PBEsol+D3 predicts that Cd3HgSe2Te2 (space group R3m) (-3% biaxial strain in (10-10), no Poisson relaxation) has a calculated E_gap of 0.00 eV. LDA predicts that dimagnesium germanide (space group P-62m) has a calculated E_gap of 0.00 eV. Experiment gives Mg2Ge (antifluorite, Fm-3m) a band gap of 0.54 eV (298 K). HSE06 gives Cu5Zn4In (space group P4/mmm) (+1.6% uniaxial strain along [110], other dimensions held) a calculated E_gap of 0.00 eV. HSE06+D3(BJ) gives Pt2Zr2Se5Te3 (space group P3m1) (+2.4% biaxial strain in (0001), no Poisson relaxation) a calculated E_gap of 0.00 eV. HSE06@PBE gives Cd2MgSe3 (space group P3m1) (in the MgCd2S3 lattice) a calculated E_gap of 2.25 eV. r2SCAN+D3(BJ) predicts that AuCaAs (space group P-6m2) (ε = +2.4% along [1-100], all other strain components zero) has a calculated E_gap of 0.00 eV. BEEF-vdW predicts that Ba2GeSe4 (space group P21/m) has a calculated E_gap of 1.59 eV. r2SCAN+rVV10 gives alpha-molybdic anhydride (-0.8% isotropic strain within the (100) plane) a calculated E_gap of 2.12 eV. When unstrained MoO3 (orthorhombic alpha-MoO3, Pnma) is measured, the band gap is 3.2 eV. PBEsol+SOC predicts that Hf2NbVN4 (space group P-1) (P-1 order with 80% unlike pairs) has a calculated E_gap of 0.00 eV. DD-r2SCANH gives PbCl2-type cadmium difluoride (+3% isotropic strain within the (010) plane) a calculated E_gap of 6.83 eV. When unstrained CdF2 (cubic fluorite, Fm-3m) is measured, the band gap is 8.0 eV. PBEsol predicts that UMn2 (space group Fd-3m) (remark: doubtful) has a calculated E_gap of 0.00 eV. Experimentally, UMn2 (Fd-3m) has a band gap of 0 eV (MgCu2 type, metallic, no gap). HSE06 predicts that VTaGe (space group Imma) has a calculated E_gap of 0.00 eV. HSE06 predicts that CdAg2SiSe2Te2 (space group Fmm2) has a calculated E_gap of 0.90 eV. HSE06 predicts that InNi2 (space group P-3m1) has a calculated E_gap of 0.00 eV. HSE06+D3(BJ) predicts that europium(III) oxyiodide (space group P4/nmm) (remark: doubtful) has a calculated E_gap of 1.29 eV. HISS predicts that FeCo3Au3 (space group Cm) has a calculated E_gap of 0.00 eV.